First-principles data

DFT-PBEsol gives NiO<sub>6</sub>Zn<sub>5</sub> (No. 156) ((0001) biaxial strain, ε = +1%) a calculated band gap of 0.00 eV. DFT-r2SCAN predicts that Hf2N2O (C2/m) has an energy relative to the C2/c structure of 4.84 meV/atom. PBE+D3(BJ) gives SnO2 (P63mc) (+4.5% biaxial strain in the (0001) plane) a volume of 13.3 Å³ per atom. Experimentally, unstrained SnO2 (P42/mnm) has a volume of 11.91 Å³/atom (diffraction). DFT-r2SCAN predicts that Co<sub>4</sub>RuSi<sub>10</sub> (No. 71) (+1.5% biaxial (001) strain at constant perpendicular cell length) has a density of states within about 0.4 eV of the Fermi level of 0.406 states/eV per atom. DFT (LDA) gives CuGaO2 (P4mm) a density of states within about 0.2 eV of the Fermi level of 0.353 states/eV per atom and a mean Fermi velocity of 5.214 10⁵ m/s. DFT-PBEsol gives Zr2Ta2WRe (C2/m) a volume of 18.6 Å³ per atom. PBE+D3(BJ) predicts that AsB<sub>3</sub>InN<sub>3</sub> (No. 25) has a volume of 17.6 Å³ per atom. DFT-PBEsol gives ordered Sc<sub>0.5</sub>In<sub>0.5</sub>N (No. 123) a calculated smallest direct gap of 0.911 eV.